[PET-OMat-S (machine-learned potential)] chalcopyrite copper gallium selenide: mean lattice thermal conductivity at 300 K = 6.095 W/(m K), lattice thermal conductivity across the c axis at 300 K = 5.978 W/(m K), lattice thermal conductivity along the c axis at 300 K = 6.330 W/(m K), mean lattice thermal conductivity at 300 K with a single isotope of each element = 6.147 W/(m K)
[r2SCAN meta-GGA] TiRu4Pt (space group F-43m) (remark: without LO-TO splitting): highest zone-center phonon = 336 cm-1
[HSE06 hybrid DFT] distrontium silicate (space group I4/mmm, #139): volume = 11.9 Å³/atom
[HSE06 hybrid DFT] NbRuNiAl (space group I-4m2), at 4 GPa: volume = 13.6 Å³/atom
[SevenNet-0 (machine-learned potential)] Ti7AlN2 (space group Fm-3m): shear modulus (Hill average) = 54.62 GPa, Young's modulus (Hill average) = 143.1 GPa, elastic constant C11 = 201.9 GPa, elastic constant C12 = 86.74 GPa, elastic constant C44 = 52.72 GPa, Poisson's ratio (Hill average) = 0.309
[DD-r²SCANH+SOC] CaTiV2O8 (space group I-4m2, #119): calculated smallest direct gap = 3.553 eV
[PET-OMAD-S (machine-learned potential)] InGa2AlAs4 (space group Pmm2, #25), +1.6% (001) biaxial strain, out-of-plane dimension fixed: energy relative to the unstrained cell = 5.066 meV/atom, mean in-plane stress, positive in tension = 2.032 GPa
[DFT-LDA] Pb2Sn2S3Se (space group R-3m, #166): volume = 24.4 Å³/atom
[r²SCAN+rVV10] germanium monoselenide (space group P3m1, #156): density = 4.779 g/cm³, mean distance to the nearest neighbour = 2.549 Å, lattice constant a = 3.656 Å, lattice constant c = 4.551 Å, mean distance from the Se site to its 3 nearest neighbours = 2.549 Å [experiment: GeSe (orthorhombic, Pnma): density = 5.6 g/cm³ (298 K)]
[HSE06+D3(BJ)] CuSbS4 (space group C2/c, #15): hole mass (harmonic mean over directions) = 1.046 m_e, shear modulus (Hill average) = 10.52 GPa, Young's modulus (Hill average) = 27.19 GPa, highest zone-centre vibration of the computed cell = 439.2 cm⁻¹, Poisson's ratio (Hill average) = 0.293
[DFT (PBEsol)] Zn2SnSiO6 (space group R3, #146): formation energy = -1.86 eV/atom
[SOGGA11] Cd3HgSTe3 (space group P3m1, #156), -1.5% strain applied along the [11-20] axis: lowest optical phonon at the zone centre (negative if imaginary) = 21.84 cm⁻¹
[PBEsol+DMFT] K2MnCl4Br2 (space group I4/mmm, #139), (001) biaxial strain, ε = -1.2%: largest lasting moment of a d shell in the paramagnet = 3.295 μB, largest instantaneous moment of a d shell = 3.503 μB
[DFT (PBEsol)] Mg2AgPd2Sn (space group C2/m): mean distance from Ag to its 8 nearest neighbours = 2.802 Å
[DFT (PBEsol)] Ti2MoAlN2 (space group Imm2, #44), at 8 GPa (remark: without LO-TO splitting): highest zone-center phonon = 704 cm-1
[HSE06 hybrid DFT] Ni4GeSi (space group P4/mmm, #123): lowest optical phonon at the zone centre (negative if imaginary) = 142.2 cm⁻¹
[DFT (PBEsol)] Cs2Rb2AuIBr2 (space group Cmmm, #65): shear modulus (Hill average) = 5.44 GPa, Young's modulus (Hill average) = 14.08 GPa, highest zone-centre vibration of the computed cell = 80.84 cm⁻¹, energy of mixing from Cs2Rb2AuBr3 and Cs2Rb2AuI3 in the Cmmm structure = 8.246 meV/atom, Poisson's ratio (Hill average) = 0.295, longitudinal speed of sound in a polycrystal = 2.112 km/s
[PET-OMat-S (machine-learned potential)] HfMnCoRh (space group F-43m, #216) (remark: without LO-TO splitting): highest zone-center phonon = 202 cm-1
[r2SCAN meta-GGA] ZnCd2SeTe2 (space group P3m1) (remark: doubtful: it includes the strain energy of another functional's geometry): formation energy = -0.57 eV/atom
[PBEsol+SOC] EuLaZn3In (space group P3m1, #156): calculated band gap = 0.00 eV
[DFT (PBEsol)] La3PbO2 (space group Fmmm, #69): density of states within about 0.4 eV of the Fermi level = 0.463 states/eV per atom, highest zone-centre vibration of the computed cell = 365.5 cm⁻¹
[r2SCAN meta-GGA] BaCaAs2 (space group P-6m2): volume = 31.6 Å³/atom
[HSE06 hybrid DFT] BaZnGa (space group P63/mmc, #194), fixed SrZnGa cell (remark: doubtful: it relaxed to a cell whose proportions differ from the given one's by over 8%; without LO-TO splitting): highest zone-center phonon = 189 cm-1
[PBEsol+SOC] cubic perovskite strontium ferrate(IV) (space group Pm-3m, #221): magnetic moment = 0.70 μB/atom [experiment: saturation moment per atom = 0.7 μB (in a saturating field, 4 K, pulsed-field magnetization along [111])]